Calculated properties

* In2Sb2S3Se3 in R3m, +2% biaxial strain in the (0001) plane, other dimensions held: r²SCAN+D3(BJ) lowest optical phonon at the zone centre (negative if imaginary) 14.85 cm⁻¹
* In2O3 in Pbcn: GAM mean electronic relative permittivity 4.876, long-wavelength refractive index (mean over directions) 2.208; vs experiment: In2O3 (bixbyite, Ia-3): electronic permittivity 4.6; In2O3 (cubic, Tl2O3 type, Ia-3): refractive index 2.08 (at 589.3 nm)
* AlInN₂ in P3m1: LDA (VWN) calculated band gap 0.99 eV; vs experiment: Al0.5In0.5N (alloy, wurtzite, P63mc): optical gap 2.56 eV (film, sputtered on sapphire, degenerate n-type 10^20-10^21 cm-3, Burstein-Moss shifted)
* CuMgBa in P4/nmm: DFT-LDA (remark: doubtful: it relaxed to a cell whose proportions differ from the given one's by over 8%) volume 26.2 Å³/atom
* AlSiO₃ in P3̄1m: rev-vdW-DF2 calculated smallest direct gap 5.630 eV
* RuPbTeO₆ in P312, biaxial ε_∥ = +1%, (0001) plane: SOGGA net magnetic moment 0.22 μB/atom
* Sr2Ca4TeSe5 in C2/m: r2SCAN meta-GGA formation energy -2.26 eV/atom
* ZrSc3In2Al2 in I4mm: MS-B86bl density of states within about 0.4 eV of the Fermi level 0.795 states/eV per atom, energy of mixing from Zr2InAl and Sc2InAl in the P4/mmm structure 14.18 meV/atom
* chalcopyrite MgGeAs₂, at p = 4.5 GPa: DFT (PBEsol) (remark: without LO-TO splitting) highest zone-center phonon frequency 317 cm-1
* Al₄AuRhY₂ in Amm2: DFT (PBEsol) phonon-limited resistivity at 300 K 32.2 μΩ cm
* ZnCu₂SiS₄ in Pc, uniaxially strained by +2% along [100]: r2SCAN meta-GGA longest distance from Zn to its first shell of neighbours 2.362 Å, mean transverse strain -0.477 %
* B₄P₃Sb in P3m1, +1% axial strain along [11̄00] at fixed cross-section: DFT (PBEsol) lowest optical phonon at the zone centre (negative if imaginary) 104.1 cm⁻¹
* Ga3As2Sb in Cmc21: r2SCAN meta-GGA formation energy -0.35 eV/atom
* TlNaSeS₂ in Cc: DFT (PBEsol) bulk modulus 21 GPa
* Zn₃Au₂La in P6/mmm: DFT (PBEsol) density of states within about 0.2 eV of the Fermi level 0.543 states/eV per atom, shear modulus (Hill average) 40.93 GPa, Young's modulus (Hill average) 108.6 GPa, elastic constant C11 153.3 GPa, elastic constant C12 73.47 GPa, elastic constant C13 78.22 GPa
* GaCu₂Ir in P4/mmm: DFT (PBEsol) formation energy -0.20 eV/atom
* TaP in Pnma: HSE06 hybrid DFT volume 15.9 Å³/atom
* Al₄Ga₂N₃As₃ in Cm, uniaxially strained by +0.8% along [100]: TM density of states within about 0.4 eV of the Fermi level 0.071 states/eV per atom
* GeSi₂ in Imma, uniaxially strained by +0.5% along [010]: DFT (PBEsol) lowest optical phonon at the zone centre (negative if imaginary) 97.57 cm⁻¹, mean lattice thermal conductivity at 300 K 46.26 W/(m K), mean lattice thermal conductivity at 300 K with a single isotope of each element 51.26 W/(m K)
* VMoB₄ in P6/mmm: rVV10 calculated band gap 0.00 eV
* CoSi in C2/m: DFT (PBEsol) (remark: doubtful: it relaxed to a cell whose proportions differ from the given one's by over 8%; without LO-TO splitting) highest zone-center phonon frequency 432 cm-1; vs experiment: CoSi (P213): highest zone-centre phonon 420 cm⁻¹ (single crystal, infrared reflectivity)
* GaB₂P₃ in Imm2: r2SCAN meta-GGA volume 14.1 Å³/atom
* CoIrRuNb in Pmmm: r2SCAN meta-GGA longest distance from Ru to its first shell of neighbours 2.704 Å
* AgHg2GaS4 in I-42m, +1% biaxial strain in the (001) plane: DFT-LDA energy relative to the unstrained cell 0.772 meV/atom, mean in-plane stress, positive in tension 0.544 GPa